Simulation summary

WTi3O8 (Cmmm), Bi substituting for Ti (site 1 of 2), 1 in 6
functional: HSE06
net μ_spin per cell: 3 μB
maximum atom-resolved spin moment: 0.527 μB

rock-salt rubidium hydride(110) surface (Fm3̄m), 16.8 Å thick layer
functional: optB86b-vdW
computed E_g (direct): 2.443 eV
experiment: bulk RbH (Fm-3m): optical gap = 4.91 eV (at an unstated temperature, by optical transmission)

Si3Ge (P-4m2)
functional: r²SCAN
cell volume per atom: 20.7 Å^3/atom

monoclinic InScAl₂O₆(010) surface (P2₁/c), 10.3 Å thick layer
functional: PBE0
computed bandgap energy: 3.97 eV

triclinic Y₂TaNbO₈ (P1)
functional: r2SCAN+rVV10
average electron effective mass: 1.47 mₑ

nickel dibromide, sheet
functional: r²SCAN
IP: 6.67 eV

monoclinic W₂Se₃Te (P2₁/m), sheet, 2-layer
functional: HSE06
IP: 4.84 eV

H-LaBO3 (P21/m), (010) surface, 10.3 Å film
functional: HSE06+D3(BJ)
CBM depth below vacuum: 2.00 eV